Computed values

Crystal & Space group & System & Functional & Remark & Result & measured \\
\hline
SbSe2 & R-3m & sheet, 4 layers & rVV10 & doubtful: the result may have an error that comes from the set-up or the analysis & workfunction 5.65 eV & - \\
Cd1 Ga1 Pd4 & P1 & - & DFT-r2SCAN & - & cell volume per atom 15.7 Å³ per atom & - \\
Mo2 S3 Te3 W1 & Cm & - & PET-OMat-S+D3(BJ) (machine-learned potential) & - & formation enthalpy -0.56 eV/atom & - \\
H6 Ru1 Sr2(110) surface & Fm-3m & 10.6 Å thick layer & DFT-HSE06 & - & E$_{surf}$ 0.74 J/m2 & - \\
Al1 Ga3 N3 P1 & Pm & - & DFT-HSE06 & - & computed energy gap 0.48 eV & - \\
O4 V1 Yb1(100) surface & I4$_{1}$/amd & 7.0 Å thick layer & DFT-PBEsol & 4f levels left out & ionization potential 7.44 eV & - \\
I6 K1 La1 Na2 & R3 & - & MACE-MPA-0 (machine-learned potential) & - & cell volume per atom 45.0 Å³ per atom & - \\
C4 Si2 Ta1 Ti5 & P-3m1 & neutral tantalum-site vacancy, 48-atom simulation cell & DFT-r2SCAN & - & average outward movement of the atoms coordinating the defect site 0.063 Å; maximum displacement of a host atom from its unrelaxed position 0.091 Å & - \\
Ni14 Ta1 Zn1 & P4/mmm & neutral zinc antisite on the nickel site (site 5 of 5), 32-atom simulation cell & DFT-HSE06 & - & M$_{tot}$ per cell 12.97 μB; maximum spin magnetic moment on a single atom 1.205 μB & - \\
CdZn6S7 & C2 & Ga substituting for Zn (site 3 of 3), 1 in 12 & r²SCAN+D4 & - & computed widest DOS gap near the Fermi level E$_{F}$ 2.101 eV; computed electronic gap between occupied and empty levels 0.000 eV & - \\
SrMgSn & Pnma & - & PET-OMAD-S (machine-learned potential) & - & cell volume per atom 28.7 Å³ per atom & volume 29.35 Å³/atom (diffraction) \\
Hf1 Nb1 Sn1 & I4/mmm & - & r²SCAN+rVV10 & - & computed energy gap 0.00 eV & - \\